Simulation summary

* Ga2InBN4 (space group Pm): PBEsol D_calc 6.162 g/cm³, mean nearest-neighbour (NN) spacing 1.778 Å, lattice parameter a 5.121 Å, lattice parameter b 3.116 Å, c 5.422 Å, lattice angle β of the conventional cell 90.41 deg
* Ta4VC5 (space group C2/m), at 9 GPa: r2SCAN longest center-to-vertex distance in the V coordination polyhedron 2.176 Å, volumetric strain -2.650 %
* HfZr₂NbO₈ (space group Pmm2, orthorhombic): PET-OMat-S (machine-learned potential) lowest ω_opt(Γ) (< 0 if imaginary) 28.14 cm^-1
* W₃ZrS₃Se₅ (space group P3m1, trigonal): GFN1-xTB (tight binding) lowest ω_opt(Γ) (< 0 if imaginary) 13.95 cm^-1
* Zr₂Ti₃N₅ (space group R3̄m, rhombohedral), pressure: 3 GPa: PBEsol lattice parameter a 3.070 Å, c 37.51 Å, D_calc 6.444 g/cm³, mean nearest-neighbour (NN) spacing 2.148 Å, shortest center-to-vertex distance in the Ti coordination polyhedron 2.126 Å, longest center-to-vertex distance in the Ti coordination polyhedron 2.128 Å
* SnGe₃SSe₃ (space group Pm, monoclinic), +3% axial strain in the [001] direction: rev-vdW-DF2 lattice parameter a 4.379 Å, lattice parameter b 3.909 Å, c 11.34 Å, D_calc 5.181 g/cm³, mean nearest-neighbour (NN) spacing 2.569 Å, shortest center-to-vertex distance in the Se coordination polyhedron 2.580 Å
* cadmium fluoride, two-dimensional structure: r2SCAN theoretical minimum direct band gap 4.572 eV
* Al₃PAs₂ (space group Imm2, orthorhombic), +2% axial strain along [100] at fixed cross-section: PBE (remark: without LO-TO splitting) highest optical phonon frequency at Γ 401 cm^-1
* TaNb₃O₈ (space group Cmmm, orthorhombic), -1% axial strain in the [001] direction: SevenNet-0 (machine-learned potential) cell volume per atom 12.2 A^3/atom
* Co₂PAsSe₆ (space group Cm, monoclinic): rev-vdW-DF2 D_calc 5.530 g/cm³, mean nearest-neighbour (NN) spacing 2.332 Å, lattice parameter a 6.225 Å, lattice parameter b 10.77 Å, c 6.510 Å, lattice angle β of the conventional cell 106.2 deg
* La2Pd2ZnSn (space group Pc), -2.4% biaxial strain in the (100) plane: PBEsol cell volume per atom 22.5 A^3/atom
* TaWB₂ (space group R3̄m, rhombohedral): PET-OMAD-S (machine-learned potential) cell volume per atom 11.4 A^3/atom
* Pt2Te2SeS (space group Pm): PBE cell volume per atom 22.7 A^3/atom
* KInP₂S₇ (space group C2, monoclinic), biaxially strained by -1.5% in the (001) plane: LDA mh* (harmonic average over directions) 0.967 m_0
* Fe₁₃Mn₃ (space group P4/mmm, tetragonal), biaxially strained by -1.5% in the (001) plane: MEAM (force field) total energy per atom referenced to zero strain 3.344 meV/atom, average in-plane stress (tensile positive) -2.929 GPa
* Hg₄GaVO₈ (space group F222, orthorhombic): PET-OMAD-S+D3(BJ) (machine-learned potential) cell volume per atom 14.1 A^3/atom
* InGa₅Te₆, two-dimensional structure, in-plane εxx = εyy = +1.2%: PBEsol electron affinity 3.66 eV
* cubic potassium bismuthide, constrained to the Rb₃Bi lattice: r2SCAN theoretical energy band gap 0.34 eV
* BiVTe₄ (space group P2/m, monoclinic), biaxially strained by -2.4% in the (001) plane: PET-OMat-S (machine-learned potential) (remark: doubtful: it relaxed to a cell whose proportions differ from the given one's by over 8%) total energy per atom referenced to zero strain 4.844 meV/atom, average in-plane stress (tensile positive) -1.083 GPa
* SnSi3C2Ge2 (space group Pmm2), -1.2% biaxial strain in the (100) plane: PBE theoretical energy band gap 0.00 eV
* Sn₄S₅Se₃ (space group Cm, monoclinic): PBEsol (remark: doubtful) mh* (harmonic average over directions) 0.549 m_0
* GaAl₂ (space group P3̄m1, trigonal), -1.5% axial strain in the [0001] direction: PBE cell volume per atom 17.0 A^3/atom
* Al₂Cu (space group P4/mmm, tetragonal): PET-OMat-S (machine-learned potential) cell volume per atom 16.3 A^3/atom [lab value: Al2Cu (I4/mcm): volume 14.96 Å³/atom (diffraction)]
* MgZn₃O₄ (space group P3m1, trigonal), biaxially strained by -2.4% in the (112̄0) plane: PBEsol lattice parameter a 3.217 Å, c 20.23 Å, D_calc 5.083 g/cm³, mean nearest-neighbour (NN) spacing 1.961 Å, shortest center-to-vertex distance in the Zn coordination polyhedron 1.963 Å, longest center-to-vertex distance in the Zn coordination polyhedron 1.980 Å